Simulation summary

## tin in No. 65
PBEsol+D3(BJ) results
remark: doubtful: it relaxed to a cell whose proportions differ from the given one's by over 8%
volume per atom: 26.7 Å3/atom
experiment: Sn (I41/amd): volume 27.05 Å³/atom (diffraction)

## Ge9Si5 in No. 160, (0001) biaxial strain, ε = -0.8%
GFN1-xTB (tight binding) results
volume per atom: 23.2 Å3/atom

## GeSi3 in No. 12, [100] axis strained uniaxially by +1.5%
PBE results
volume per atom: 21.5 Å3/atom

## InGaAl2Sb4 in No. 6, [001] axis strained uniaxially by -0.5%
PET-OMAD-S (machine-learned potential) results
volume per atom: 30.2 Å3/atom